| Compound | Space group | System | Theory | Remark | Highest phonon wavenumber at q = 0 (without LO–TO splitting) [cm⁻¹] | measured |
|---|---|---|---|---|---|---|
| tetragonal Mg$_5$ZnO$_6$ | P4/mmm | (001) in-plane biaxial strain of +1% | GGA-PBEsol | without LO-TO splitting | 656 | - |
| tetragonal LiNaMoO$_4$ | I$\bar{4}$ | - | GGA-PBEsol | without LO-TO splitting | 898 | - |
| Ca6S5Se | C2/m | -1% uniaxial strain along [100] | GGA-PBEsol | without LO-TO splitting | 276 | - |
| trigonal RbAgHfF$_6$ | P312 | lattice fixed to that of KAgHfF$_6$ | GGA-PBEsol | without LO-TO splitting | 577 | - |
| gamma-MoC | - | (10$\bar{1}$0) in-plane biaxial strain of +3% | PET-OMAD-S (machine-learned potential) | without LO-TO splitting | 538 | - |
| monoclinic Cs$_2$ScAlTe$_4$ | C2 | ε$_{biax}$ = +3% in the (001) plane, all other strains zero | GGA-PBEsol | without LO-TO splitting | 332 | - |
| monoclinic ZnWO$_4$ | - | uniaxial [010] strain of -1% | MACE-MPA-0+D3(BJ) (machine-learned potential) | without LO-TO splitting | 856 | unstrained ZnWO4 (P2/c): highest zone-centre phonon 906.9 cm⁻¹ (Raman scattering) |
| Ca2NiCu | Amm2 | - | HSE | without LO-TO splitting | 208 | - |
| orthorhombic TiIr | Pmma | - | MACE-MPA-0 (machine-learned potential) | without LO-TO splitting | 231 | - |
| orthorhombic Cr$_2$FeAl | Pmmm | (001) in-plane biaxial strain of +2.4% | GGA-PBEsol | doubtful; without LO-TO splitting | 440 | - |
| rhombohedral SrBaBr$_2$ | R$\bar{3}$m | lattice fixed to that of SrCaBr$_2$ | r²SCAN | without LO-TO splitting | 164 | - |
| wurtzite AlN | - | under +2.25% shear between [0001] and [11$\bar{2}$0] | GGA-PBEsol | without LO-TO splitting | 715 | AlN (F-43m): highest zone-centre phonon 646 cm⁻¹ (film, infrared spectroscopic ellipsometry) |
| rhombohedral CuPtF$_6$ | R$\bar{3}$ | - | GGA-PBEsol | without LO-TO splitting | 557 | - |
| hexagonal MoRu$_2$Ni | P$\bar{6}$m2 | - | HSE | without LO-TO splitting | 240 | - |
| tetragonal LiHg$_2$AlSe$_4$ | I$\bar{4}$ | - | GGA-PBEsol | without LO-TO splitting | 365 | - |
| cubic ZrPdAuSn | F$\bar{4}$3m | lattice fixed to that of ZrPdCuSn | HSE | without LO-TO splitting | 179 | - |
| Sn2Pb3Se6 | C2 | on the lattice of Sn2Ge3Se6 | GGA-PBEsol | without LO-TO splitting | 195 | - |
| MgCd2F6 | P-31m | on the lattice of MgZn2F6 | GGA-PBEsol | without LO-TO splitting | 591 | - |
| delafossite AgInO2 | R-3m | -2% uniaxial strain along [11-20] | r²SCAN | without LO-TO splitting | 615 | unstrained AgInO2 (3-layer polytype, R-3m): highest zone-centre phonon 614 cm⁻¹ (powder, Raman) |
| α-Li$_3$BN$_2$ | - | at a pressure of 5 GPa | SOGGA | without LO-TO splitting | 1735 | - |
| Ba2Cd2Au4ZnCu | C222 | on the lattice of Ba2Cd2Au4ZnAg | GGA-PBEsol | without LO-TO splitting | 138 | - |
| tetragonal KCuCl$_2$ | I$\bar{4}$2d | - | GGA-PBEsol | without LO-TO splitting | 273 | - |
| rhombohedral CsNbO$_3$ | R3m | - | WC | without LO-TO splitting | 637 | - |
| rhombohedral Y$_2$GeS | R$\bar{3}$m | - | r²SCAN | without LO-TO splitting | 244 | - |
| monoclinic Rb$_2$SiGeH$_6$ | Pm | - | GGA-PBEsol | without LO-TO splitting | 1863 | - |
| ZrRuIrSi2 | I-4m2 | - | HSE | without LO-TO splitting | 540 | - |
| CsIrTe2 | R-3m | - | r²SCAN | without LO-TO splitting | 173 | - |
| CaSnN₂ | I4̄2d | - | GGA-PBEsol | without LO-TO splitting | 647 | - |
| CsZn₄BiAs₂ | No. 123 | +2% strain applied along the [001] axis | PET-OMat-S (machine-learned potential) | without LO-TO splitting | 202 | - |
| Ni2B | I4/mcm | - | PET-MAD-S 1.6 (machine-learned potential) | without LO-TO splitting | 482 | - |
| Hf4PtZn | Cmmm | - | GGA-PBEsol | without LO-TO splitting | 177 | - |
| rhombohedral BaPdCdGa | R3m | - | r²SCAN | without LO-TO splitting | 166 | - |